DFT results

[HSE06] chalcopyrite MgSiAs2, (100) plane strained biaxially by -4.5%: volume = 22.2 Å³ per atom
[LDA] Kr [Fm-3m], at 2 GPa: volume = 32.1 Å³ per atom
[LAK] NbS [P4/nmm] (remark: doubtful: it relaxed to a cell whose proportions differ from the given one's by over 8%): volume = 17.9 Å³ per atom [observed: NbS (P-6m2): volume = 15.55 Å³/atom (diffraction)]
[LDA] In5Ga3Bi8 [C2/m]: volume = 27.8 Å³ per atom
[r²SCAN+SOC] K3Ag3SbAs [R3m]: volume = 29.4 Å³ per atom
[HSE06] Bi2Tl2Ca [P63/mmc]: volume = 36.4 Å³ per atom
[PBEsol] AgNi2Sc3 [P4/mmm], (100) plane strained biaxially by +1.2%: volume = 16.8 Å³ per atom
[PBEsol] Y2C3 [I-43d], uniaxial strain ∥ [110]: -3%: volume = 13.3 Å³ per atom
[PBEsol] Pd2SmLiP2 [P-3m1]: volume = 16.0 Å³ per atom
[LDA] CdMgSe2 [P-6m2]: volume = 25.5 Å³ per atom
[SevenNet-l3i5 (machine-learned potential)] Cu2GaLaCa2Se6 [Pm]: volume = 24.5 Å³ per atom
[r²SCAN+SOC] ZrCuAu2Te4 [I-42m]: volume = 30.3 Å³ per atom
[MACE-MPA-0 (machine-learned potential)] TiBaS3 [Pm-3m]: volume = 22.4 Å³ per atom [observed: TiBaS3 (P63/mmc): volume = 22.92 Å³/atom (diffraction)]
[PBE0] Sr4PBiO [I4mm]: volume = 29.4 Å³ per atom
[PET-OMat-S (machine-learned potential)] Ni3Ru3Mo2 [P-6m2]: volume = 13.2 Å³ per atom
[r2SCAN] ZnAu3V2 [P4/mmm] (remark: not the ground state; doubtful): volume = 15.4 Å³ per atom
[r²SCAN-L] Mo2N [P42/mnm]: volume = 12.5 Å³ per atom [observed: Mo2N (I41/amd): volume = 11.76 Å³/atom (diffraction)]
[r2SCAN] SnIn2Au6 [C2/m]: volume = 20.0 Å³ per atom
[r2SCAN] Sc4RuCo [I422], at 4 GPa: volume = 18.4 Å³ per atom
[HSE06] Hg4PbMg2Se7 [R3m]: volume = 29.9 Å³ per atom
[HSE06+D3] C7H6N2 [P21]: volume = 9.5 Å³ per atom [observed: volume = 9.55 Å³/atom (110 K, diffraction)]
[r2SCAN] NiCr5Nb6 [Immm], uniaxial strain ∥ [001]: -2.4%: volume = 14.6 Å³ per atom
[TM] LaNiPtSn2 [P4/nmm]: volume = 20.8 Å³ per atom
[r2SCAN] Sn2Cu2AuNi3 [Amm2], uniaxial strain ∥ [001]: +1%: volume = 14.2 Å³ per atom
[PBEsol] CuNi3Rh3 [Cm]: volume = 12.0 Å³ per atom
[HSE06] PtLaMg2 [Cmcm]: volume = 23.5 Å³ per atom
[r2SCAN] W2Sc2BC2 [P1], (001) plane strained biaxially by +1.6%: volume = 13.7 Å³ per atom
[PBEsol] InScNa2Cl6 [R3], uniaxial strain ∥ [1-100]: +0.75%: volume = 26.4 Å³ per atom
[rVV10] C16H10ZnN4O2 [P-1], -2.4% uniaxial strain along [100]: volume = 9.8 Å³ per atom
[r2SCAN] InCuAuNi [F-43m]: volume = 14.8 Å³ per atom
[PET-OMat-S (machine-learned potential)] Mo2Ti3C2N3 [R3m], at 4 GPa: volume = 9.9 Å³ per atom
[SevenNet-l3i5 (machine-learned potential)] AuSr2O2I [R-3m]: volume = 25.4 Å³ per atom